DFT results

In4N2S3 [C2/m]
functional: r2SCAN+rVV10
electron effective mass: 0.13 m_e

vacancy-ordered double perovskite rubidium hexaiodoplatinate
functional: GW (G₀W₀@r2SCAN)
calculated band gap: 1.75 eV
observed: band gap = 1.33 eV (powder)

K2NaCl3 [P-3m1]
functional: the Bethe-Salpeter equation (on r2SCAN's bands)
total oscillator strength of the first bright exciton: 3.33 per nm³
height of the lowest singlet exciton above the lowest triplet: 168.8 meV
binding energy of the lowest singlet exciton by the Bethe-Salpeter equation: 1.105 eV
height of the first bright exciton above the lowest singlet: 0.000 meV

Cs2AgAuS2 [C2/m]
functional: r2SCAN+rVV10
density: 5.49 g/cm³
energy above competing phases: -3 meV/atom
cohesive energy: 3.30 eV/atom

CsAgBi3 [I4mm]
functional: r²SCAN
density: 8.11 g/cm³
energy above competing phases: 41 meV/atom
cohesive energy: 2.25 eV/atom
states at Fermi level: 0.30 per eV per atom

Bi4Re2O13 [P1]
functional: r2SCAN+rVV10
density: 7.47 g/cm³
energy above competing phases: 79 meV/atom
cohesive energy: 4.83 eV/atom

NaIn2AlTe4 [I222]
functional: HSE
calculated band gap: 1.81 eV

delafossite CuGaO2 [R-3m]
functional: r2SCAN, of the electrons alone
refractive index: 2.339
birefringence: 0.308

GeI2 (germanium diiodide) [P63mc]
functional: HSE
calculated band gap: 2.59 eV
observed: GeI2 (P-3m1): band gap = 2.59 eV (optical measurement)

CaOs3B2 [P6/mmm]
functional: r²SCAN
density: 13.15 g/cm³
cohesive energy: 6.61 eV/atom
states at Fermi level: 0.787 per eV per atom

TiTa2O7 [Cm]
functional: r²SCAN
calculated Kane energy of the transition across the least direct gap: 0.27 eV

BaMo3N6 [P6322]
functional: r²SCAN
least plasma energy over polarisations: 1.27 eV
share of sunlight that a flat surface absorbs: 66 %
transmittance of daylight through a film 200 nm thick: 2 %
ratio of the second-greatest to the greatest of the three principal plasma energies: 1
reflectance at 555 nm: 23 %
plasmonic quality −ε1/ε2 at 555 nm: 0.00

MgZr2N3 [C2/c]
functional: r²SCAN
magnetic moment: 0.00 μB/atom

TiMo [I4/mmm]
functional: BEEF-vdW
volume: 16.2 Å³/atom

Th2AsS [P63/mmc]
functional: r²SCAN
density: 9.25 g/cm³
energy above competing phases: 85 meV/atom
cohesive energy: 6.16 eV/atom
states at Fermi level: 0.63 per eV per atom

Mn3GeS4 [Pm-3m]
functional: r2SCAN+rVV10
volume: 17.5 Å³/atom